Computed values

In the lab, CaPd2 (Fd-3m) shows a melting point of 1573 K. Within DFT-r2SCAN, C15 CaPd₂ is found to have a m.p. of 1509 K, a νH of 0.330, a longitudinal sound velocity vl (polycrystalline) of 4.619 km/s, a polycrystalline shear wave velocity of 2.328 km/s and a Debye temperature (elastic) of 291.9 K. Experiment gives CdP2 (phase not stated) a melting point of 782 °C, or 1055 K (congruent, thermal analysis). CdP₂ (#98) was studied in DFT-r2SCAN, where its m.p. equals 1074 K. In the lab, PbS (Fm-3m) at ambient pressure shows a melting point of 1110 °C. Within DFT-PBEsol, galena (PbS) (#225) (8 GPa) is found to have a m.p. of 1612 K. Experimentally, CaS (cubic, Fm-3m) at ambient pressure has a melting point of 2525 °C. B1 CaS (2 GPa) was studied in DFT-r2SCAN, where its m.p. equals 2979 K. In the lab, LiF (Fm-3m) at ambient pressure shows a melting point of 1121 K (CRC Handbook value). Within DFT-r2SCAN, LiF (20 GPa) is found to have a m.p. of 2326 K. In the lab, Ge (Fd-3m) shows a melting point of 937 °C (diamond structure). Ge was studied in DFT-r2SCAN, where its m.p. equals 1360 K. Experimentally, SrO (cubic, Fm-3m) at ambient pressure has a melting point of 2531 °C. NaCl-type SrO (4 GPa) was studied in DFT-r2SCAN, where its m.p. equals 3195 K. In the lab, NaI (Fm-3m) at ambient pressure shows a melting point of 670 °C. NaI (#225) (0.5 GPa) was studied in DFT-r2SCAN, where its m.p. equals 1007 K. Measurements on LiCl (Fm-3m) find a melting point of 883 K (α). Within DFT-r2SCAN, B1 LiCl is found to have a m.p. of 782.1 K. In the lab, NaF (Fm-3m) shows a melting point of 995 °C (rock-salt). rock-salt NaF (#225) was studied in DFT-r2SCAN, where its m.p. equals 1283 K. Measurements on CaO (Fm-3m) find a melting point of 2850 °C. Within DFT-r2SCAN, CaO is found to have a m.p. of 2945 K. Experiment gives ZnSe (F-43m) a melting point of 1522 °C. ZnSe was studied in DFT-r2SCAN, where its m.p. equals 1604 K. In the lab, TlBiS2 (R-3m) shows a melting point of 740 °C. TlBiS2 (R-3m) was studied in DFT-r2SCAN, where its m.p. equals 995.8 K. As measured, LaCl3 (P63/m) has a melting point of 859 °C, or 1132 K. Within DFT-r2SCAN, hexagonal LaCl₃ is found to have a m.p. of 882.4 K. In the lab, InI (Cmcm) shows a melting point of 638 K. InI (#63) was studied in DFT-r2SCAN, where its m.p. equals 472.5 K. As measured, PbSe (cubic, Fm-3m) at ambient pressure has a melting point of 1081 °C. Within DFT-r2SCAN, rock-salt PbSe (2 GPa) is found to have a m.p. of 1532 K. matlockite-type BaFBr was studied in DFT-r2SCAN, where its m.p. equals 1141 K. Experiment gives TlBiTe2 (R-3m) a melting point of 535 °C, or 808 K. Within DFT-r2SCAN, TlBiTe2 (R-3m) is found to have a m.p. of 901.4 K. Within DFT-r2SCAN, rock-salt CaTe (#225) is found to have a m.p. of 2207 K.